DFT results

Task: estimate the GGA-PBE result for AuCuSnBi [P3m1] (+2% biaxial strain in the (11-20) plane) (remark: without LO-TO splitting).
Answer: highest phonon wavenumber at q = 0 (without LO–TO splitting) 160 cm-1

Q: What does LDA give for tetragonal Al3PAs2 [I-4m2, No. 119] (remark: without LO-TO splitting)?
A: The highest phonon wavenumber at q = 0 (without LO–TO splitting) is 428 cm-1.

Task: estimate the GFN1-xTB (tight binding) result for orthorhombic RuNi3Si8 [Cmmm, No. 65] (remark: without LO-TO splitting).
Answer: highest phonon wavenumber at q = 0 (without LO–TO splitting) 302 cm-1

Q: What does GGA-PBE give for tetragonal K2TaNbO6 [P4/mmm, No. 123] (uniaxial strain ε = -2.4% along [001]) (remark: without LO-TO splitting)?
A: The highest phonon wavenumber at q = 0 (without LO–TO splitting) is 882 cm-1.

Q: What does PET-MAD-S 1.6 (machine-learned potential) give for rhombohedral Sb3GaAs4 [R3m, No. 160] (remark: without LO-TO splitting)?
A: The highest phonon wavenumber at q = 0 (without LO–TO splitting) is 295 cm-1.

Q: What does vdW-DF-C09 give for FeCoF4 [Cmmm] (-2.4% uniaxial strain along [010]) (remark: without LO-TO splitting)?
A: The highest phonon wavenumber at q = 0 (without LO–TO splitting) is 477 cm-1.

Task: estimate the GGA-PBE result for w-InN (remark: without LO-TO splitting).
Answer: highest phonon wavenumber at q = 0 (without LO–TO splitting) 538 cm-1
Measurements on InN (F-43m) find a highest zone-centre phonon of 457 cm⁻¹ (film, Raman scattering).

Q: What does r²SCAN give for CaTiO3 [Pm-3m] (on the lattice of PbTiO3) (remark: without LO-TO splitting)?
A: The highest phonon wavenumber at q = 0 (without LO–TO splitting) is 517 cm-1.

Q: What does GFN1-xTB (tight binding) give for zinc-blende GaAs [F-43m] (+3% uniaxial strain along [110]) (remark: without LO-TO splitting)?
A: The highest phonon wavenumber at q = 0 (without LO–TO splitting) is 214 cm-1.
Experimentally, unstrained GaAs (F-43m) has a highest zone-centre phonon of 269.1 cm⁻¹ (polycrystal, 295 K, micro-Raman).

Task: estimate the SevenNet-0 (machine-learned potential) result for Ni4Ag5Sn3 [P3m1] (remark: without LO-TO splitting).
Answer: highest phonon wavenumber at q = 0 (without LO–TO splitting) 186 cm-1

Q: What does GGA-PBEsol give for wurtzite CdO (biaxially strained by +1% in the (11-20) plane) (remark: without LO-TO splitting)?
A: The highest phonon wavenumber at q = 0 (without LO–TO splitting) is 438 cm-1.
In experiments on unstrained CdO (rocksalt, Fm-3m), the highest zone-centre phonon is 262 cm⁻¹ (infrared measurements).

Task: estimate the CHGNet 0.3.0 (machine-learned potential) result for NiCdTi2O6 [R3] (remark: without LO-TO splitting).
Answer: highest phonon wavenumber at q = 0 (without LO–TO splitting) 615 cm-1

Q: What does MACE-MPA-0 (machine-learned potential) give for monoclinic Ca2GeO4 [P21/c, No. 14] (remark: without LO-TO splitting)?
A: The highest phonon wavenumber at q = 0 (without LO–TO splitting) is 735 cm-1.

Q: What does SevenNet-0 (machine-learned potential) give for orthorhombic ordered Ge0.375Si0.625 [Pmm2, No. 25] (biaxially strained by +4.5% in the (001) plane) (remark: without LO-TO splitting)?
A: The highest phonon wavenumber at q = 0 (without LO–TO splitting) is 370 cm-1.

Q: What does r²SCAN+rVV10 give for hexagonal BN [P-6m2, No. 187] (remark: without LO-TO splitting)?
A: The highest phonon wavenumber at q = 0 (without LO–TO splitting) is 1375 cm-1.
Measurements on BN (hexagonal, AA' stacking, P63/mmc) find a highest zone-centre phonon of 1366 cm⁻¹ (Raman spectroscopy).

Task: estimate the PET-OMat-S+D3(BJ) (machine-learned potential) result for Ga2TeSe [P-6m2] (at 3 GPa) (remark: without LO-TO splitting).
Answer: highest phonon wavenumber at q = 0 (without LO–TO splitting) 305 cm-1